As measured, unstrained TbN (Fm-3m) has a saturation moment per atom of 3.15 μB (0 K). PBE gives rock-salt TbN (+1.6% uniaxial strain along [111]) a net magnetic moment of 3.0 μB per atom. optB88-vdW gives ordered Sn0.5Si0.5Pb2 (P3m1, trigonal) (at 3 GPa) a density of states within about 0.4 eV of the Fermi level of 0.239 states/eV per atom. r2SCAN+rVV10 predicts that Sr2ZrSnO6 (C2/m, monoclinic) (on the lattice of Sr2RuSnO6) has a calculated smallest direct gap of 4.870 eV. PBE predicts that InCuGa2O4 (P-6m2) has a formation energy of -1.4 eV per atom. PET-OMAD-S (machine-learned potential) predicts that ordered InP0.25As0.75 (P-43m, cubic) (+0.8% uniaxial strain along [111]) has an energy relative to the unstrained cell of 0.495 meV/atom and a uniaxial stress, positive in tension of 0.720 GPa. MACE-MPA-0 (machine-learned potential) predicts that ordered InGa0.5Al0.5O3 (R3, rhombohedral) (+2.4% uniaxial strain along [1-100]) has a volume of 11 Å³ per atom. HSE06@PBE predicts that ordered LuGa0.5Al0.5O3 (C2/m, monoclinic) has a calculated smallest direct gap of 5.639 eV. r2SCAN+rVV10 gives Lu2Ge2O7 (Fd-3m, cubic) (on the lattice of Lu2Zr2O7) a calculated band gap of 2.2 eV. r2SCAN+D3(BJ) predicts that MoTe2 (P21/m) (-1% uniaxial strain along [010]) has a density of states within about 0.4 eV of the Fermi level of 0.300 states/eV per atom, an energy relative to the unstrained cell of 0.525 meV/atom and a uniaxial stress, positive in tension of -0.702 GPa. PBEsol predicts that LiIrAu (Imma, orthorhombic) has a density of states within about 0.2 eV of the Fermi level of 0.415 states/eV per atom. PBEsol predicts that BaPbZr2O6 (Pmm2, orthorhombic) (+1.6% uniaxial strain along [001], other dimensions held) has an energy relative to the unstrained cell of 2.293 meV/atom and a uniaxial stress, positive in tension of 3.085 GPa. HSE06@PBE predicts that SnCdF4 (R-3m, rhombohedral) has a calculated band gap of 3.3 eV. PBE predicts that PtPd2 (I4/mmm, tetragonal) has a lowest optical phonon at the zone centre (negative if imaginary) of 109.8 cm⁻¹. MACE-MPA-0 (machine-learned potential) gives Ag5InBiO6 (P312, trigonal) a formation energy of -0.7 eV per atom. HSE06 gives SrPbTi2O6 (P4/mmm, tetragonal) (+1.2% biaxial strain in the (001) plane) a calculated smallest direct gap of 3.356 eV. PBE gives BAlN2 (P3m1, trigonal) a volume of 8 Å³ per atom. PBE predicts that rock-salt HfN (Fm-3m) (on the lattice of ScN) has a mean distance to the nearest neighbour of 2.256 Å and a mean distance from the Hf site to its 6 nearest neighbours of 2.256 Å. PBEsol predicts that CsKAgTlCl6 (P4/nmm, tetragonal) has a formation energy of -1.2 eV per atom. Experiment gives unstrained NiCr2O4 (spinel, Fd-3m) a saturation moment per atom of 0.0457 μB. LDA gives NiCr2O4 (Fd-3m) (-0.75% uniaxial strain along [001]) a net magnetic moment of 0.6 μB per atom. PBEsol predicts that Cr4ZnSiC2 (P-6m2, hexagonal) (+1.6% biaxial strain in the (0001) plane) has a strain normal to the (0001) plane of -1.283 %. PET-OMAD-S (machine-learned potential) predicts that Ba3HfZr2O9 (Cmmm) (-1% biaxial strain in the (001) plane) has a volume of 14 Å³ per atom. revPBE+D3(BJ) gives rhombohedral Al4C3 (R-3m, rhombohedral) (+1.2% uniaxial strain along [1-100]) a hole mass (harmonic mean over directions) of 0.734 m_e. PBE+rVV10L predicts that a 2D sheet of Bi3SbSe2Te4 (remark: doubtful) has an ionization potential of 5.7 eV. When Co (Fm-3m) is measured, the volume is 11.13 Å³/atom (diffraction). LDA gives Co (I-43m, cubic) a volume of 10 Å³ per atom.